Compound	Symmetry	System	experimental value	Functional	Remark	Highest Γ-point phonon frequency [cm⁻¹]
PbO$_2$	#58	pressure: 4.5 GPa	PbO2 (P42/mnm) at ambient pressure: highest zone-centre phonon = 653 cm⁻¹ (Raman)	LDA	without LO-TO splitting	679